1. tantalum nitride (space group P63/mmc, #194), fixed HfN cell: PET-OMat-S (machine-learned potential) (remark: without LO-TO splitting) top zone-centre optical mode 607 cm⁻¹
2. ScGa2Al3N6 (space group P3m1, #156): PBE electron band mass 0.26 m₀
3. Bi2Te3, sheet: PBEsol+D3(BJ) E_vac − E_CBM 4.4 eV
4. Be4AgZn (space group F-43m, #216): PET-OMat-S (machine-learned potential) (remark: without LO-TO splitting) top zone-centre optical mode 703 cm⁻¹
5. AgCuAu2Sn2 (space group Immm), +0.75% uniaxial strain along [001]: PBE volume 20 Å³ per atom
6. PtNiGeSi (space group Pm, #6), (001) in-plane biaxial strain of +1.2%: PET-MAD-S 1.6 (machine-learned potential) volume 14 Å³ per atom
7. HgBiS2 (space group P3m1, #156): LDA D(E) averaged from about 0.2 eV below to about 0.2 eV above EF 0.403 states/eV per atom, average band velocity magnitude at EF 4.518 10⁵ m/s
8. Sn3CuO4 (space group P4mm): PBE+D3(BJ) density 6.132 g/cm^3, average nearest-neighbor distance 2.135 Å, unit-cell parameter a 3.845 Å, c-axis lattice parameter 8.862 Å, avg. NN distance at the Cu site (4 neighbors) 1.955 Å
9. InAlAsSb (space group Pmm2), at 2 GPa: PBE D(E) averaged from about 0.2 eV below to about 0.2 eV above EF 0.403 states/eV per atom
10. Zr4Cr3N7 (space group C2/m): AM05 net magnetic moment μ 0.5 μB/atom
11. MgIn4P4O (space group P-43m, #215): MACE-MPA-0 (machine-learned potential) (remark: without LO-TO splitting) top zone-centre optical mode 393 cm⁻¹
12. wurtzite cadmium sulfide (space group P63mc, #186), (0001) in-plane biaxial strain of -0.75%: Stillinger-Weber (force field) volume 25 Å³ per atom; vs expt.: unstrained CdS (P63mc): volume 25.12 Å³/atom (diffraction)
13. Zr4AlGe (space group P-6m2, #187): PET-OMAD-S (machine-learned potential) wavenumber of the lowest-lying optical phonon at the Brillouin zone centre (negative if imaginary) 100.5 cm⁻¹
14. In3GaSe4 (space group P3m1, #156): PET-MAD-S 1.6+D3(BJ) (machine-learned potential) arithmetic mean of the Voigt and Reuss shear moduli 16.21 GPa, E_Hill 41.17 GPa, elastic stiffness constant C11 72.96 GPa, elastic stiffness constant C12 22.83 GPa, elastic stiffness constant C13 11.29 GPa, elastic stiffness constant C33 43.76 GPa
15. cadmium bromide, two-dimensional crystal, fixed CdCl2 cell: revPBE+D3(BJ) ionization potential 6.9 eV
16. FePdSi4 (space group R-3m, #166), (0001) in-plane biaxial strain of -1.5%: r²SCAN unit-cell parameter a 3.693 Å, c-axis lattice parameter 21.17 Å, density 5.470 g/cm^3, average nearest-neighbor distance 2.296 Å, smallest first-neighbour distance of silicon 2.230 Å, largest Si–ligand distance in the first coordination shell 2.728 Å
17. Mg4Se3S5 (space group P1, #1): LDA volume 21 Å³ per atom
18. Pt3Pd2Ni3Si4 (space group Pm, #6), [001] axis strained uniaxially by +1.5%: MACE-MPA-0 (machine-learned potential) volume 13 Å³ per atom
19. LiAg3 (space group I4/mmm, #139): revPBE+D3(BJ) computed band-gap energy 0.0 eV
20. Y2ScAlO6 (space group P-6m2), at 1.5 GPa: PBEsol unit-cell parameter a 3.500 Å, c-axis lattice parameter 11.70 Å, density 4.626 g/cm^3, average nearest-neighbor distance 2.003 Å, smallest first-neighbour distance of yttrium 2.249 Å, largest Y–ligand distance in the first coordination shell 2.264 Å
21. Ba2CeWS6 (space group P4/mmm, #123): PBEsol E_f -1.4 eV/atom
22. BaCaSb4 (space group Pm, #6), (001) in-plane biaxial strain of +0.8%: PET-OMat-S (machine-learned potential) volume 33 Å³ per atom
23. GeBi3SbTe7 (space group P3m1, #156): LDA mh* (harmonic average over directions) 0.081 m₀
24. titanium orthosilicate (space group Cmmm, #65), fixed SnSiO4 cell: WC mh* (harmonic average over directions) 1.706 m₀